## CaZn3Al2 (P6/mmm)
r2SCAN meta-GGA results
net spin moment: 0.00 μB per atom

## calcium iridium silicide (CaIrSi) (P4/nmm, No. 129), (001) facet
r2SCAN meta-GGA results
workfunction: 2.47 eV

## zirconium tin carbide (Zr4SnC3) (P63/mmc, No. 194), (0001) facet
r2SCAN meta-GGA results
surface formation energy: 1.97 J/m2

## Fe-Al compound Fe3Al (Fm-3m, No. 225)
r2SCAN meta-GGA results
average volume per atom: 12.1 Å³ per atom

## Au2Al3Pb (P4/nmm)
r2SCAN meta-GGA results
ΔE_f: -0.35 eV per atom

## ordered Hf0.5Zr0.5O2 (P21, No. 4), (102) facet
the study of adsorption in HSE06+D4 (starting from r2SCAN's structures) results
HSE06+D4 adsorption energy of fluorine: 0.82 eV

## Ti4Nb2ZnSb (Pmmm)
r2SCAN+rVV10 results
average volume per atom: 17.1 Å³ per atom

## cadmium selenide (CdSe2) (Pnnm, No. 58)
r2SCAN+rVV10 results
net spin moment: 0.00 μB per atom

## Rb2SrHfO4 (P2/c)
r2SCAN+rVV10 results
theoretical density: 6.17 g/cm3
decomposition energy ΔE_d (compound minus competing phases): 5 meV/atom
cohesive energy (E_coh): 5.52 eV per atom

## ReB2-type OsB2
r2SCAN meta-GGA results
average volume per atom: 9.0 Å³ per atom
experiment: OsB2 (Pmmn): volume 9.18 Å³/atom (diffraction)

## ReIr3Pt2 (P2/m), (001) surface
RPBE results
RPBE-calculated adsorption energy E_ads for CO: -0.97 eV

## ordered MgTe0.875S0.125 (P-43m, No. 215), ion: Mn2+
r2SCAN+U, scaled to measurement results
photoluminescence (PL) emission energy of divalent manganese from r2SCAN with a Hubbard U correction: 2.54 eV

## andalusite-type Al2GeO5
HSE06 hybrid DFT results
calculated smallest direct gap: 5.74 eV
theoretical density: 3.80 g/cm3
decomposition energy ΔE_d (compound minus competing phases): 9 meV/atom

## LaSi (Cmcm)
a learned potential, on slabs that it relaxed and DFT didn't results
mean surface energy γ of the equilibrium morphology (slabs relaxed by ML force field, not by DFT): 1.16 J/m2
area fraction of the dominant facet family in the Wulff shape (MLIP-relaxed slabs, no DFT relaxation): 27 %
flatness of the equilibrium crystal shape from slabs relaxed with a machine-learning potential rather than DFT: 1.02
elongation of the Wulff construction from slabs optimized with a machine learning interatomic potential but not with DFT: 1.31
ECS sphericity from MLFF-relaxed slabs without DFT relaxation: 0.95

## Pd-Pt-In-Pb compound PdPtInPb (Cmcm, No. 63)
DFT (PBEsol) results
net spin moment: 0.00 μB per atom

## potassium hafnium nitride (KHf2N3) (P-3m1, No. 164)
r2SCAN meta-GGA results
shear modulus G: 88 GPa
Young's modulus: 220 GPa